Calculated properties

r2SCAN+D3(BJ) gives PS in C2/c a calculated band-gap energy of 2.19 eV.
r2SCAN+rVV10 gives orthorhombic CuGeO3 in Pmma (remark: not the ground state) a V/N of 11.6 Å^3/atom. In the lab, it shows a volume of 11.98 Å³/atom (diffraction).
GGA-PBEsol predicts that BeHg$_{4}$Se$_{5}$ in I$\bar{4}$ (-2% (001) biaxial strain) (remark: without LO-TO splitting) has a highest optical phonon frequency at Γ of 459 cm^-1.
vdW-DF2 predicts that PbGe$_{8}$Si$_{3}$ in P3m1 has a lowest optical-branch frequency at the BZ center (negative for an imaginary mode) of 30.30 cm^-1.
rev-vdW-DF2 predicts that AgAlSeTe in Cc has an E$_{form}$ of -0.45 eV per atom.
r²SCAN predicts that Ni$_{2}$In$_{3}$ in P$\bar{3}$m1 has an E$_{form}$ of -0.22 eV per atom. In the lab, Ni2In3 (P-3m1) shows a formation enthalpy of -104 kJ/mol (at 298 K).
HSE06+BSE gives Fr2BaSrF6 in Fm-3m (+2% biaxial strain in the (111) plane) a lowest direct exciton binding energy of 1.007 eV, an E$_{opt}$ (first bright exciton) of 6.390 eV and an index of refraction at 589 nm (excitons included) of 1.560.
HSE gives LiIn$_{2}$PS$_{2}$ in I$\bar{4}$m2 a calculated band-gap energy of 2.17 eV.
PBEsol+SOC gives RuCo$_{2}$Ag in P3m1 (P = 3 GPa) a near-Fermi-level density of states (DOS, window half-width ≈ 0.2 eV) of 0.964 states/eV per atom, a maximum spin magnetic moment on a single atom of 1.690 Bohr magnetons and a maximum absolute local orbital moment of 0.100 Bohr magnetons.
HSE gives Mg6InSn in P4/mmm a near-Fermi-level density of states (DOS, window half-width ≈ 0.2 eV) of 0.284 states/eV per atom.
r²SCAN predicts that Ag$_{2}$PbTe$_{3}$ in Imm2 (remark: without LO-TO splitting) has a highest optical phonon frequency at Γ of 145 cm^-1.
WC gives Ag$_{2}$CuSbS$_{4}$ in I$\bar{4}$2m an elastic constant C$_{33}$ of 90.40 GPa, an elastic constant C$_{44}$ of 21.99 GPa, a Hill-averaged Poisson ratio of 0.389, a longitudinal sound speed in the polycrystalline material of 4.209 km s⁻¹, a transverse sound velocity v$_{t}$ of the polycrystalline aggregate of 1.794 km s⁻¹ and a Debye temperature from elastic wave velocities of 214.9 K.
GGA-PBEsol predicts that SrCO$_{3}$ in Ama2 (remark: doubtful) has a m$_{h}$* (harmonic average over directions) of 3.283 m_0.
HSE gives V$_{2}$Ru$_{3}$ in I4/mmm a V/N of 13.4 Å^3/atom.
MN12-L predicts that IrRhCdGa in F-43m has a near-Fermi-level density of states (DOS, window half-width ≈ 0.2 eV) of 0.278 states/eV per atom and a Fermi-surface average of v$_{F}$ of 8.276 10⁵ m/s.
r²SCAN predicts that Hf$_{2}$Ti$_{2}$BiSb in I4mm has a near-Fermi-level density of states (DOS, window half-width ≈ 0.4 eV) of 0.653 states/eV per atom.